* TiTaSiGe (space group Pmmm), -2% uniaxial strain along [100]: PET-OMAD-S (machine-learned potential) atomic volume 15 Å³ per atom
* monoclinic ordered CdTe0.5Se0.5 (space group Cm), under uniaxial strain of +1.5% in the [010] direction: r²SCAN+D3(BJ) direction-averaged hole mass m_h (harmonic mean) 0.245 m0
* monoclinic Lu4O4Se4Zr (space group C2/m): PBE enthalpy of formation -2.7 eV/atom
* orthorhombic ordered Ta0.6Nb0.4N (space group Amm2): optB86b-vdW N(E) within ~0.2 eV of E_F 0.057 states/eV per atom
* orthorhombic Fe4V (space group Fmmm): PET-OMat-S (machine-learned potential) atomic volume 12 Å³ per atom
* hexagonal Ru3Si2Y (space group P6/mmm), (10-10) plane strained biaxially by +3%: PBEsol unit-cell edge length c 3.731 angstrom, ρ 7.641 g/cc, nearest-neighbor distance averaged over all atoms 2.545 angstrom, shortest Si nearest-neighbour distance 2.426 angstrom, d_max from Si to its first coordination shell 2.460 angstrom, perpendicular strain ε_⊥ along the (10-10) normal -2.603 %
* TiHf2NbO8 (space group Cmmm), +0.8% biaxial strain in the (001) plane: PBEsol (remark: doubtful) N(E) within ~0.4 eV of E_F 0.308 states/eV per atom, degree of spin polarisation around E_F 49.24 %
* rhombohedral Co3GeIrSi3 (space group R3), at 2.5 GPa: PBE atomic volume 12 Å³ per atom
* SiSn (space group P63mc): optB88-vdW atomic volume 29 Å³ per atom
* tetragonal BaInSb (space group I4_1md): PBEsol atomic volume 35 Å³ per atom
* MgCdSSe (space group Pmm2), -0.5% uniaxial strain along [010]: HSE06@PBE computed E_gap 2.6 eV
* monoclinic Al2GaInN4 (space group Pm), (010) plane strained biaxially by -1.2%: PBE computed E_gap 2.0 eV
* C15 HfZn2 (space group Fd-3m): r²SCAN N(E) within ~0.2 eV of E_F 1.032 states/eV per atom
* cubic ordered Rb0.5K0.5Ag (space group Fm-3m), at 2 GPa: PBE atomic volume 33 Å³ per atom
* NbAlAs2 (space group P3m1), at 12 GPa: PBE atomic volume 18 Å³ per atom
* cubic Hf3Sn (space group Fm-3m): PW91 lowest Γ-point phonon frequency excluding acoustic modes (imaginary reported as negative) 81.66 cm-1
* cubic BH4K (space group F-43m), under uniaxial strain of -1% in the [110] direction: PBE (remark: without LO-TO splitting) ω_max(Γ) 2348 cm-1 [experiment: unstrained BH4K (Fm-3m): highest zone-centre phonon 2312 cm⁻¹ (powder, 295 K, Raman)]
* Hf2RuN3 (space group P-3m1): SevenNet-l3i5 (machine-learned potential) (remark: without LO-TO splitting) ω_max(Γ) 503 cm-1
* cubic NiRhSiZn (space group F-43m), at 6 GPa: PET-OMat-S (machine-learned potential) (remark: without LO-TO splitting) ω_max(Γ) 273 cm-1
* trigonal Cd2IP (space group P3m1), under uniaxial strain of +2% in the [11-20] direction: PBEsol strain averaged over the two transverse directions -0.674 %
* hexagonal ordered In0.5Ga0.5Te (space group P-6m2): PET-OMat-S (machine-learned potential) (remark: doubtful: it includes the strain energy of another functional's geometry) enthalpy of formation -0.3 eV/atom
* rhombohedral As2Cl12Cs4Mn (space group R-3m): PET-OMat-S+D3(BJ) (machine-learned potential) single-crystal elastic constant C44 9.23 GPa
* hexagonal ordered W0.5Mo0.5Se2 (space group P-6m2), (0001) plane strained biaxially by +0.75%: PET-OMat-S+D3(BJ) (machine-learned potential) atomic volume 20 Å³ per atom
* orthorhombic HoNiSn (space group Pnma): PBE lattice parameter along the a axis 7.096 angstrom, unit cell dimension b 4.447 angstrom, unit-cell edge length c 7.664 angstrom [experiment: a = 7.063, b = 4.438, c = 7.64 Å (X-ray powder diffraction, on the paper's own axes)]
* cubic O2Ta (space group Fm-3m), at 6 GPa: PET-OMAD-S (machine-learned potential) relative enthalpy ΔH (vs. rutile phase) 117.4 meV atom⁻¹
* Ge2SSe, sheet: r²SCAN (remark: doubtful: it relaxed to a cell whose proportions differ from the given one's by over 8%; without LO-TO splitting) ω_max(Γ) 344 cm-1
* trigonal ordered Ge0.75Si0.25 (space group P-3m1), (11-20) plane strained biaxially by -1%: PET-OMAD-S (machine-learned potential) energy difference ΔE with respect to the unstrained lattice 2.029 meV atom⁻¹, mean in-plane stress σ_∥ (positive = tensile) -1.496 GPa
* tetragonal CoHfNiSi2 (space group I-4m2), (001) plane strained biaxially by -2.4%: WC computed E_gap 0.0 eV
* monoclinic C5Mo6 (space group C2/m): PET-OMat-S (machine-learned potential) compression modulus 163 GPa
* HfMoTe8Zr2, nanosheet: HSE03 (remark: doubtful: this k-mesh is coarse for a metal) work function Φ 4.9 eV
* rhombohedral B6Ba2CuO12 (space group R-3): PBEsol enthalpy of formation -2.5 eV/atom
* SnGe2SiO8 (space group P3): PBE electron effective mass 0.52 m0